{"compound": "Cs2TiPCl", "space_group": "P-6m2", "method": "PET-OMat-S (machine-learned potential)", "average volume per atom [Å^3/atom]": 38.0}
{"compound": "TiNbAlC", "space_group": "P6̄m2", "system": "under biaxial strain of -0.5% in the (0001) plane", "method": "optB88-vdW", "average volume per atom [Å^3/atom]": 14.2}
{"compound": "MnSnS3", "space_group": "R3", "method": "MACE-MPA-0 (machine-learned potential)", "average volume per atom [Å^3/atom]": 22.0}
{"compound": "Sc₆FeSb₂", "space_group": "P6̄2m", "method": "GGA-PBEsol", "average volume per atom [Å^3/atom]": 21.1, "observed": "volume 21.81 Å³/atom (diffraction)"}
{"compound": "Pb₃S₂Se", "space_group": "P3m1", "method": "GGA-PBE", "average volume per atom [Å^3/atom]": 36.6}
{"compound": "KCuH₃", "space_group": "I4/mcm", "system": "ε_[110] = +2.4%, uniaxial", "method": "WC", "remark": "doubtful: it relaxed to a cell whose proportions differ from the given one's by over 8%", "average volume per atom [Å^3/atom]": 11.4}
{"compound": "BaPbZr2O6", "space_group": "Pmm2", "system": "+3% biaxial strain in the (100) plane", "method": "MACE-MPA-0 (machine-learned potential)", "average volume per atom [Å^3/atom]": 15.9}
{"compound": "CuCrTiS₄", "space_group": "Imma", "system": "under biaxial strain of -0.5% in the (100) plane", "method": "GGA-PBEsol", "average volume per atom [Å^3/atom]": 16.7}
{"compound": "ZrTiS₂Se₂", "space_group": "Pm", "system": "under biaxial strain of +1.2% in the (100) plane", "method": "PBE+D3(BJ)", "average volume per atom [Å^3/atom]": 21.5}
{"compound": "C54-TiSi₂", "system": "under 5 GPa pressure", "method": "GGA-PBE", "average volume per atom [Å^3/atom]": 13.7, "observed": "TiSi2 (Fddd) at ambient pressure: volume 14.14 Å³/atom (diffraction)"}
{"compound": "Cd₂Hg₂SeTe₃", "space_group": "R3m", "system": "under biaxial strain of +0.75% in the (0001) plane", "method": "PET-MAD-S 1.6+D3(BJ) (machine-learned potential)", "average volume per atom [Å^3/atom]": 33.5}
{"compound": "Ti₃Nb₂CN₄", "space_group": "R3m", "system": "ε_[0001] = -2%, uniaxial", "method": "PET-OMAD-S (machine-learned potential)", "average volume per atom [Å^3/atom]": 9.8}
{"compound": "LiMoN2", "space_group": "R3m", "system": "-1% biaxial strain in the (10-10) plane", "method": "GGA-PBE", "average volume per atom [Å^3/atom]": 9.6}
{"compound": "rutile NbO₂", "space_group": "P4₂/mnm", "method": "CHGNet 0.3.0 (machine-learned potential)", "average volume per atom [Å^3/atom]": 12.2, "observed": "NbO2 (I41/a): volume 11.72 Å³/atom (diffraction)"}
{"compound": "Tl₂ZnBr₄", "space_group": "P2₁", "method": "PET-OMat-S (machine-learned potential)", "average volume per atom [Å^3/atom]": 36.6}
{"compound": "MoReTe₄", "space_group": "P3̄m1", "method": "rev-vdW-DF2", "average volume per atom [Å^3/atom]": 25.5}
{"compound": "RuCo2NiSi8", "space_group": "C2/m", "method": "GGA-PBEsol", "average volume per atom [Å^3/atom]": 13.1}
{"compound": "HfNb3N4", "space_group": "Imm2", "system": "+1% biaxial strain in the (100) plane", "method": "GGA-PBEsol", "average volume per atom [Å^3/atom]": 10.8}
{"compound": "YCrB₄", "space_group": "Pbam", "method": "GGA-PBE", "average volume per atom [Å^3/atom]": 9.8, "observed": "volume 9.87 Å³/atom (diffraction)"}
{"compound": "B2 HfIr", "method": "BLYP", "average volume per atom [Å^3/atom]": 18.4}
{"compound": "Hf₄C₃N", "space_group": "R3̄m", "method": "SevenNet-l3i5 (machine-learned potential)", "average volume per atom [Å^3/atom]": 12.4}
{"compound": "PtNi₃Ge₄", "space_group": "Pm", "system": "under biaxial strain of -1% in the (100) plane", "method": "PET-OMat-S (machine-learned potential)", "average volume per atom [Å^3/atom]": 14.4}
{"compound": "InGa2As3", "space_group": "Imm2", "system": "+4.5% uniaxial strain along [001]", "method": "GGA-PBE", "average volume per atom [Å^3/atom]": 26.0}
{"compound": "AgSn₂", "space_group": "P6/mmm", "method": "GGA-PBEsol", "average volume per atom [Å^3/atom]": 23.3}